r2SCAN+SOC predicts that antiperovskite Ca3SnO [Pm-3m] (-1.5% uniaxial strain along [111]) has an average volume per atom of 22.3 Å³ per atom. As measured, unstrained Ca3SnO (Pm-3m) has a volume of 22.59 Å³/atom (diffraction).

r2SCAN gives GaScIn2N4 [Cm] (+1% biaxial strain in the (100) plane) a lowest zone-center optical phonon frequency (negative if imaginary) of 71.91 1/cm.

mBEEF gives rhombohedral MgLu₂HfO₆ [R3] an effective mass of electrons of 0.52 m_0.

LDA predicts that PbP2Te4 [R-3m] has an effective mass of electrons of 0.09 m_0.

SOGGA11 gives tetragonal Ca₃PtO₄ [I4/mmm] (remark: without LO-TO splitting) a maximum zone-center phonon frequency (no LO-TO splitting) of 703 1/cm.

MACE-MPA-0 (machine-learned potential) gives Al2Cu2S2TeSe [Cm] a lowest zone-center optical phonon frequency (negative if imaginary) of 16.09 1/cm.

optB86b-vdW predicts that tetragonal BaMgAg [P4/nmm] has an enthalpy of formation of -0.22 eV per atom.

PET-MAD-S 1.6 (machine-learned potential) predicts that LaAlSn2 [P-3m1] has an average volume per atom of 28.1 Å³ per atom.

PBEsol gives KLaSSe [R3m] an average volume per atom of 29.7 Å³ per atom.

HSE06 predicts that tetragonal Sr₂CrTaO₆ [I4/m] (remark: not the ground state) has an average volume per atom of 12.2 Å³ per atom.

r2SCAN gives Na2CuSnCl6 [R3] an average volume per atom of 23.9 Å³ per atom.

LDA predicts that tetragonal Y₃PdAg₂ [P4/mmm] has an electronic DOS in a window of about ±0.2 eV centered on the Fermi energy of 0.726 states/eV per atom.

LDA predicts that tetragonal Ti₃Mo₂Rh [P4/mmm] has an electronic DOS in a window of about ±0.2 eV centered on the Fermi energy of 0.968 states/eV per atom.

PBEsol gives MgCd2HgS4 [Pm] (+2.4% uniaxial strain along [001]) a lowest zone-center optical phonon frequency (negative if imaginary) of 29.41 1/cm.

PBEsol predicts that orthorhombic Ge₂N₂O [Cmc2₁] (uniaxially strained by +2% along [010]) has an average volume per atom of 14.0 Å³ per atom. Experiment gives unstrained Ge2N2O (Cmc21) a volume of 13.68 Å³/atom (diffraction).

PBEsol predicts that orthorhombic RuNi [Pmmn] has a total EPC strength λ of 0.322 and a mean free path l_e of conduction electrons at 300 K of 6.413 nm.

rev-vdW-DF2 predicts that triclinic ordered Ta₀.₅Nb₀.₅WMo₄ [P1̄] has a calculated energy band gap of 0.00 eV.

HSE06@PBE gives tetragonal MgGeN₂ [I4̄2d] a calculated lowest direct bandgap of 3.895 eV. As measured, MgGeN2 (Pna21) has a band gap of 4.28 eV (film, optical transmittance).

r2SCAN+D3(BJ) gives VNbO5 [P4/nmm] (remark: doubtful) an effective mass of electrons of 1.59 m_0.

PET-OMAD-S (machine-learned potential) predicts that tetragonal In₂AlSb₃ [I4̄m2] has a K_0 of 46 GPa.

LDA predicts that tetragonal LaPtNAs [P4/nmm] has an electronic DOS in a window of about ±0.2 eV centered on the Fermi energy of 0.440 states/eV per atom.

SOGGA11 predicts that trigonal K₂RhO₂F [P3̄m1] has a static dielectric constant of 12.2.

PBEsol predicts that SrYZn [P4/nmm] has an elastic tensor component C33 of 50.22 GPa, an elastic tensor component C44 of 13.81 GPa, an intraband plasma frequency ω_p (isotropic average) of 2.117 eV, a Drude plasma frequency for light polarized in the basal plane of 2.410 eV, a Drude plasma frequency for light polarized along c of 1.354 eV and a directionally averaged resistivity–mean free path product of 24.06 10⁻¹⁶ Ω m².

EV93 gives tetragonal BaSrBiF [P4/nmm] (remark: doubtful) a mean high-frequency relative permittivity of 7.513 and a polarization-averaged long-wavelength refractive index of 2.741.

rVV10 gives YClBr2 [C2/m] (remark: doubtful) an effective mass of electrons of 1.20 m_0.

AM05 gives CaVNiSb2 [F222] an electronic DOS in a window of about ±0.4 eV centered on the Fermi energy of 0.705 states/eV per atom, a spin polarization near the Fermi level of 26.47 % and a largest on-site spin moment of 1.389 μB.

PBEsol predicts that trigonal BaMgBiH [P3m1] has an average volume per atom of 25.5 Å³ per atom.

HSEsol gives Pb4CGe3 [P-4m2] (-1.5% biaxial strain in the (001) plane) an electronic DOS in a window of about ±0.2 eV centered on the Fermi energy of 0.188 states/eV per atom, a strain energy of 3.233 meV/atom and an average in-plane normal stress (+ tensile, − compressive) of -1.302 GPa.

PET-OMAD-S (machine-learned potential) predicts that hexagonal MnFe [P6̄m2] has an elastic tensor component C44 of 129.0 GPa, a Poisson's ratio from the Hill-averaged bulk and shear moduli of 0.290, a polycrystalline longitudinal elastic wave velocity v_l of 7.087 km s⁻¹, a transverse wave speed c_T in a polycrystalline solid of 3.856 km s⁻¹ and an elastic Debye temperature θ_D of 593.9 K.

BEEF-vdW gives YInSe3 [Cm] an average volume per atom of 31.1 Å³ per atom.

r2SCAN predicts that trigonal PtSi₄C₄Sn [P3m1] has an a-axis lattice constant of 3.185 Å, a c lattice constant of 14.50 Å, a D_calc of 6.181 g/cm³, a mean NN distance of 1.932 Å, a smallest first-neighbour distance of carbon of 1.836 Å and a first-shell C bond distance (max.) of 1.946 Å.

PBEsol predicts that orthorhombic La₂NiZn [Amm2] has a calculated energy band gap of 0.00 eV.